PET-OMAD-S (machine-learned potential) predicts that HgScAu2Si2 (space group P-6m2) (+3% biaxial strain in the (0001) plane) (remark: without LO-TO splitting) has a top zone-centre optical mode of 284 cm^-1. DFT (PBEsol) gives SrHfPd2 (space group P4/mmm) a bulk resistivity at room temperature of 15 μΩ-cm. WC gives Ge8SiC (space group Imm2) (-3.6% biaxial strain parallel to (001)) a density of electronic states g(E) within roughly 0.2 eV on either side of the Fermi level of 0.112 states/eV per atom. MACE-MPA-0 (machine-learned potential) predicts that SnHg3ZnS5 (space group R3m) has a formation energy per atom of -0.3 eV atom⁻¹. r2SCAN meta-GGA gives GaAl3AsSb3 (space group P3m1) (ε_[0001] = -1.2%, uniaxial) (remark: without LO-TO splitting) a top zone-centre optical mode of 361 cm^-1. When BaTiO3 (P4mm) is measured, the band gap is 3.3 eV (n-type). optB88-vdW predicts that rhombohedral barium metatitanate (space group R3m) (under uniaxial strain of -2.4% in the [1-100] direction, other dimensions fixed) has a calculated E_gap of 2.2 eV. DFT (PBEsol) gives ordered CaS0.2Te0.8 (space group I-4m2) a formation energy per atom of -1.5 eV atom⁻¹. SevenNet-l3i5 (machine-learned potential) predicts that Pb2SiGe3 (space group Imm2) has an isotropic shear modulus μ (Hill approximation) of 10.93 GPa, a VRH-averaged elastic modulus E of 30.57 GPa, a Poisson's ratio (Voigt–Reuss–Hill average) of 0.399, a longitudinal sound velocity vl (polycrystalline) of 3.209 km s⁻¹, a polycrystalline shear wave velocity of 1.318 km s⁻¹ and an elastic Debye temperature θD of 144.5 K. HSE03 predicts that AgBi3S6 (space group P-1) has a calculated E_gap of 0.0 eV. PET-OMat-S (machine-learned potential) gives Hg2Mg3S4Se (space group R3m) a formation energy per atom of -0.9 eV atom⁻¹. mTASK gives Ga2Al2N3P (space group Cmm2) an effective mass of electrons of 0.23 m_0. rMS-RPBEl predicts that LaRuC2 (space group Cmcm) has a density of electronic states g(E) within roughly 0.2 eV on either side of the Fermi level of 0.567 states/eV per atom. MS-B86bl predicts that SrPb5Te6 (space group C2/m) ((010) biaxial strain, ε∥ = +4.5%, ε⊥ = 0) has a calculated E_gap of 1.2 eV. HSE06 hybrid DFT gives FrK2I2Br (space group Cm) a calculated E_gap of 4.6 eV. PET-OMAD-S (machine-learned potential) predicts that RbTaF3 (space group Pm-3m) (-2.25% biaxial strain parallel to (001)) (remark: without LO-TO splitting) has a top zone-centre optical mode of 524 cm^-1. r2SCAN meta-GGA predicts that ordered SrSe0.5Te0.5 (space group R-3m) has a cell volume per atom of 34 A^3/atom. PBEsol+DMFT gives Mo2N (space group P-31m) (on the lattice of Ta2N) a largest long-lived d-shell local moment in the paramagnetic state of 0.114 μ_B, a maximum instantaneous local moment of a d shell of 1.782 μ_B and a quasiparticle mass renormalisation of 1.158. r²SCAN-L gives LiAgP2 (space group C2/m) a calculated E_gap of 0.2 eV. HSEsol gives CuAu-ordered Ga0.5Al0.5N ([100]–[001] shear strain: +2.25%) a calculated E_gap of 4.1 eV. Measurements on Cs2SnCl2I2 (I4/mmm) find an optical gap of 2.62 eV. r2SCAN meta-GGA gives Cs2SnCl2I2 (space group I4/mmm) a calculated lowest direct bandgap of 1.763 eV. PET-OMAD-S (machine-learned potential) predicts that SnGeAs2 (space group I-42d) (remark: doubtful: it relaxed to a cell whose proportions differ from the given one's by over 8%) has a formation energy per atom of 0.1 eV atom⁻¹. DFT (PBEsol) gives Ru3Zn2Si (space group Cmmm) a formation energy per atom of -0.2 eV atom⁻¹. r2SCAN meta-GGA predicts that Hf2SnGeO8 (space group Cmmm) has an orientationally averaged effective hole mass (harmonic average) of 1.738 m_0, an isotropic shear modulus μ (Hill approximation) of 115.4 GPa, a VRH-averaged elastic modulus E of 296.6 GPa, a Poisson's ratio (Voigt–Reuss–Hill average) of 0.285 and a longitudinal sound velocity vl (polycrystalline) of 6.887 km s⁻¹. r2SCAN meta-GGA gives Nb3Si2 (space group P4/mbm) a basal-plane ρe-ph at 300 K of 37.96 μΩ-cm, a phonon-limited resistivity along the c axis at 300 K of 87.18 μΩ-cm, a λep of 0.699 and a mean free path of electrons at 300 K of 3.092 nm.